DFT results

| crystal | symmetry | case | observed | functional | remark | result |
|---|---|---|---|---|---|---|
| NaLaTi2O6 | I-42m | +1.2% biaxial strain in the (001) plane | - | HSE06 | - | calculated minimum direct band gap 3.518 eV |
| t-zirconium dioxide | - | under 2.5 GPa | ZrO2 (P42/nmc) at ambient pressure: volume = 11.13 Å³/atom (diffraction) | PET-OMat-S+D3(BJ) (machine-learned potential) | - | cell volume per atom 11.2 Å³/atom |
| cobalt digermanide | Cmce, orthorhombic | under 2 GPa | CoGe2 (face-centered orthorhombic) at ambient pressure: density = 7.5 g/cm³ | PBEsol | - | lattice constant a 10.73 Å; b 5.573 Å; c 5.574 Å; mass per unit volume 8.137 g/cm³; nearest-neighbor distance averaged over all atoms 2.433 Å; min. Ge–1NN distance 2.428 Å |
| F7MnNb | P2_1/m, monoclinic | - | - | PBE+U | - | largest on-site spin moment 4.690 μB |
| GaAlN2 | P3m1 | -1% biaxial strain in the (0001) plane | - | PW91 | doubtful: it includes the strain energy of another functional's geometry | strain energy 12.77 meV/atom |
| ordered Cd0.25Zn0.75O | P3m1, trigonal | - | - | AM05 | - | formation energy -1.40 eV per atom |
| GeHfO8PbSi | P2, monoclinic | - | - | PBE | - | cell volume per atom 11.0 Å³/atom |
| InAlO3 | P63/mmc | - | - | PBE | - | average ε_∞ 3.943; long-wavelength refractive index n_∞ averaged over polarisation directions 1.986; birefringence Δn (n_e − n_o) -0.066 |
| FeCo2Ni | P4/mmm | on the lattice of FePt2Ni | - | PBEsol | - | magnetic moment per atom 1.73 Bohr magnetons per atom |
| MgGeSi2P4 | I-4 | - | - | AM05 | doubtful: it includes the strain energy of another functional's geometry | formation energy -0.13 eV per atom |
| CdO2Sn | P4mm, tetragonal | under 1.5 GPa | - | LDA | doubtful: the gap is so narrow that the bands may be inverted | hole effective mass (harmonic mean over directions) 0.602 m0 |
| Nb2Se3 | P21/m | - | - | PBEsol | doubtful: it includes the strain energy of another functional's geometry | formation energy -0.90 eV per atom |